Calculated properties

According to DFT (PBEsol), SnCd2SSe2 in P3m1 has a calculated band gap of 0.00 eV.
At the hybrid DFT (HSE06) level, HfW₂N in Cmmm, No. 65 shows a volume of 14.6 Å³/atom.
At the hybrid DFT (HSE06) level, Li₂ZnGeTe₄ in I4̄, No. 82 (remark: doubtful) shows an electron effective mass of 0.60 m_e.
According to Stillinger-Weber (force field), Cd5S2Se2Te in Imm2 has a bulk modulus of 53 GPa.
According to r2SCAN+D3(BJ), ZnLa₂ in P4/mmm, No. 123 has a density of states within about 0.2 eV of the Fermi level of 1.136 states/eV per atom.
At the DFT (r2SCAN) level, ordered Mg₀.₈Zn₀.₂O in R3̄m, No. 166 (+1.6% (0001) biaxial strain) shows a strain normal to the (0001) plane of -0.698 %.
According to DFT (PBEsol), K2NaInF6 in I4/m (on the lattice of Rb2NaInF6) has a mean distance to the nearest neighbour of 2.242 Å and a mean distance from the K site to its 12 nearest neighbours of 3.085 Å.
According to hybrid DFT (HSE06), BaMn2Sb2 in I4/mmm (+1% uniaxial strain along [100]) (remark: not the ground state) has a density of states within about 0.2 eV of the Fermi level of 0.132 states/eV per atom, a spin polarisation near the Fermi level of -22.71 % and a largest spin moment on one atom of 4.643 μB. As measured, BaMn2Sb2 (I4/mmm) has an ordered moment of 3.83 μB (for Mn, at 6 K, by neutron diffraction, on a single crystal).
According to DFT (PBEsol), monoclinic HfO₂ has a lowest optical phonon at the zone centre (negative if imaginary) of 116.0 cm⁻¹, a mean lattice thermal conductivity at 300 K of 12.32 W/(m K) and a mean lattice thermal conductivity at 300 K with a single isotope of each element of 12.36 W/(m K). In the lab, it shows a thermal conductivity of 1.14 W/(m K) (monoclinic).
According to DFT-LDA, Sc₂AgGa₃ in P3m1, No. 156 has a density of states within about 0.2 eV of the Fermi level of 0.290 states/eV per atom.
According to DFT (PBEsol), A15 Cr₃Ge has a lowest optical phonon at the zone centre (negative if imaginary) of 159.4 cm⁻¹.
At the MACE-MPA-0 (machine-learned potential) level, NaMnSb in P4/nmm, No. 129 (remark: not the ground state; without LO-TO splitting) shows a highest zone-center phonon of 178 cm-1.
At the DFT (PBEsol) level, CrN₂ in P6̄m2, No. 187 (remark: without LO-TO splitting) shows a highest zone-center phonon of 1169 cm-1.
At the PET-OMat-S (machine-learned potential) level, Sc₃In₃Sn₂GeAl₃ in P1̄, No. 2 shows a transverse speed of sound in a polycrystal of 2.064 km/s and an elastic Debye temperature of 249.8 K.
According to Tersoff (force field), beta-cristobalite SiO₂ in I4̄2d, No. 122 ((110) biaxial strain, ε∥ = +4.5%, ε⊥ = 0) has a lowest optical phonon at the zone centre (negative if imaginary) of 131.7 cm⁻¹.
At the DFT (PBEsol) level, InAl₂NAs₂ in Imm2, No. 44 ((100) biaxial strain, ε∥ = -2.25%, ε⊥ = 0) (remark: without LO-TO splitting) shows a highest zone-center phonon of 749 cm-1.
According to PET-OMAD-S (machine-learned potential), Pt2Au in P-3m1 has a volume of 15.6 Å³/atom.
According to vdW-DF3-opt2, MgCdZn₄Se₂Te₄ in C222, No. 21 has a formation energy of -0.53 eV/atom.
At the hybrid DFT (HSE06) level, W₂Pt₃ in I4/mmm, No. 139 (remark: without LO-TO splitting) shows a highest zone-center phonon of 200 cm-1.
At the DFT-LDA level, double perovskite Sr₂AlTaO₆ (at 4 GPa) shows a volume of 11.2 Å³/atom.
At the DFT (r2SCAN) level, IrPtCu2Al4 in Cmm2 shows a formation energy of -0.67 eV/atom.
According to PET-MAD-S 1.6 (machine-learned potential), PbSe₂ in I4/mcm, No. 140 (+0.75% (001) biaxial strain) has an energy relative to the unstrained cell of 0.793 meV/atom and a mean in-plane stress, positive in tension of 0.620 GPa.
At the CHGNet 0.3.0 (machine-learned potential) level, MgZnPbSnS4 in P2/m (+1.2% uniaxial strain along [010]) shows a lowest optical phonon at the zone centre (negative if imaginary) of -52.56 cm⁻¹.
According to hybrid DFT (HSE06), Hf₂GaO in R3m, No. 160 (at the lattice parameters of Ti₂GaO) has a calculated band gap of 0.00 eV.
According to mBEEF, SrSn₂As₂ in C2/m, No. 12 has a volume of 27.9 Å³/atom. In experiments on SrSn2As2 (R3m), the volume is 27.27 Å³/atom (diffraction).
According to MACE-MPA-0 (machine-learned potential), TaCu3 in Fm-3m has a lowest optical phonon at the zone centre (negative if imaginary) of 139.4 cm⁻¹.
According to PET-OMAD-S (machine-learned potential), ZrCuZn₂ in F4̄3m, No. 216 has a lowest optical phonon at the zone centre (negative if imaginary) of 142.7 cm⁻¹.
At the DFT (r2SCAN) level, RbLaO₂ in P6₃/mmc, No. 194 (at the lattice parameters of KLaO₂) (remark: without LO-TO splitting) shows a highest zone-center phonon of 452 cm-1.
At the hybrid DFT (HSE06) level, BaRh₂Cu₃ in P6/mmm, No. 191 shows a lowest optical phonon at the zone centre (negative if imaginary) of 74.58 cm⁻¹.
According to DFT (r2SCAN), MgPdAu₆ in I4/mmm, No. 139 has a calculated band gap of 0.00 eV.
At the PET-MAD-S 1.6 (machine-learned potential) level, HfNbCN in Pmma, No. 51 (remark: without LO-TO splitting) shows a highest zone-center phonon of 733 cm-1.
At the DFT (r2SCAN) level, RaBaSrSe3 in C2/m shows a hole mass (harmonic mean over directions) of 0.515 m_e, a highest zone-centre vibration of the computed cell of 165.0 cm⁻¹ and an energy of mixing from RaSr2Se3 and RaBa2Se3 in the P-3m1 structure of 11.12 meV/atom.